crystal	space group	expt.	functional	remark	result
CaSO	Imm2	-	DFT-PBEsol	-	ΔHf -1.77 eV/atom
rutile VO2	P42/mnm	volume 9.77 Å³/atom (diffraction)	MACE-MPA-0 (machine-learned potential)	-	V/N 10.3 Å³ per atom
MnAlSbS	R3m	-	PET-OMat-S (machine-learned potential)	not the ground state	lowest Γ-point phonon frequency excluding acoustic modes (imaginary reported as negative) 55.01 cm⁻¹
NaTlAs	C2/m	-	DFT-r2SCAN	-	density 6.352 g cm⁻³; average distance from each atom to its closest neighbor 2.856 Å; a 11.20 Å; unit-cell edge length b 4.570 Å; c lattice constant 7.572 Å; cell angle beta (conventional cell) 125.3 degrees